r2SCAN+SOC gives the (11$\bar{2}$0) surface plane of ZrNb$_3$C$_3$ in R3m (6.3 Å thick) a calculated band gap of 0.00 eV.
HSE gives ordered InP$_{0.2}$As$_{0.2}$Sb$_{0.6}$ in Imm2 a calculated band gap of 0.23 eV.
HSEsol predicts that the (11$\bar{2}$0) surface plane of Hf$_4$InC$_2$Sb in P$\bar{6}$m2 (6.7 Å thick) has a calculated band gap of 0.00 eV.
HSE gives a neutral C vacancy (next to 1 Cr, 3 Hf and 2 Ti) in Hf4TiCrC4 in C2/m (30-atom cell, from the pure elements) (remark: doubtful: it includes the strain energy of another functional's geometry) a formation energy of 2.16 eV.
GGA-PBEsol gives Mg$_2$LaZn$_4$ in I4/mmm (remark: without LO-TO splitting) a highest zone-center phonon frequency of 376 cm⁻¹.
MS0 gives ZnVF$_5$ in C2/c a largest spin moment on one atom of 1.872 μB.
SOGGA gives SrCaNiSi$_3$ in P$\bar{6}$2m a calculated band gap of 0.00 eV.
HSE06+D3(BJ) predicts that a neutral Te vacancy in Hf2ZrS4Te2 in P-3m1 (36-atom cell, from the pure elements) (remark: doubtful: it includes the strain energy of another functional's geometry) has a formation energy of 3.56 eV.
r²SCAN predicts that the (001) surface of Ta4Au in Fmmm (11.3 Å film) has a work function of 4.86 eV.
r²SCAN gives Zr$_4$C$_3$P in P6$_3$/mmc a lattice constant a of 3.404 Å and a lattice constant c of 23.00 Å.
In experiments on YTaO4 (C2/c), the band gap is 5.0 eV (transmittance). DD-RSH-CAM predicts that M-yttrium tantalate has a calculated widest gap near the Fermi level of 7.104 eV and a calculated gap between filled and empty levels of 7.104 eV.
r2SCAN+SOC predicts that Ca$_2$LaCu in P4mm (remark: doubtful: it includes the strain energy of another functional's geometry) has a formation energy of -0.02 eV per atom.
HSE gives a (11-20) film of Ba3Au (about 14 Å thick, with Pd for the outermost Au) a density of states within about 0.2 eV of the Fermi level of 1.056 states/eV per atom.
r²SCAN predicts that a Fe substitutional on Cr (Fe$_{Cr}$) in CrMnAl in I4mm (1 of 9 replaced) has a lattice constant a of 2.832 Å, a lattice constant c of 8.747 Å, a mean distance from the doped site to its 13 nearest neighbours of 2.591 Å and a change in volume per atom of -0.711 %.
HSE gives a Pb substitutional on Ge (Pb$_{Ge}$) in LaPd$_2$GeSb in Cmme (1 of 6 replaced) a substitution energy of 0.85 eV.
DFT-LDA gives the (110) surface plane of CaMgYZn in P4mm (12.6 Å thick) (remark: doubtful: it includes the strain energy of another functional's geometry) a surface energy of 0.91 J/m².
HSE gives a neutral Te vacancy (next to 3 Cd and 1 Hg) in Cd3HgTe4 in Pmm2 (32-atom cell) a mean outward shift of the defect site's first shell of neighbours of -0.116 Å and a largest shift of a host atom of 1.952 Å.
r²SCAN predicts that Rb$_2$AsOF$_5$ in I4mm has a formation energy of -2.55 eV per atom.
r²SCAN gives HfSi$_2$O$_6$ in C2/c a calculated widest gap near the Fermi level of 6.216 eV and a calculated gap between filled and empty levels of 6.216 eV.
r²SCAN predicts that a neutral W-on-Mo antisite in WMoSe4 in R3m (24-atom cell, from the pure elements) (remark: doubtful: it includes the strain energy of another functional's geometry) has a formation energy of 0.40 eV.
r²SCAN predicts that the (10$\bar{1}$0) surface plane of MgCdZnS$_3$ in P6$_3$mc (10.3 Å thick) has an ionization potential of 4.49 eV.
r²SCAN gives the (100) surface plane of TaPtNiCu in I$\bar{4}$m2 (7.5 Å thick) a work function of 4.92 eV.
r²SCAN gives Cs$_2$ScAgF$_6$ in Fm$\bar{3}$m a bulk modulus of 50 GPa.
r2SCAN+SOC predicts that a neutral Ba self-interstitial (Ba$_{i}$) in K$_2$BaTa$_3$O$_9$ in P$\bar{3}$m1 (30 atoms/cell) has a density of states within about 0.4 eV of the Fermi level of 0.189 states/eV per atom.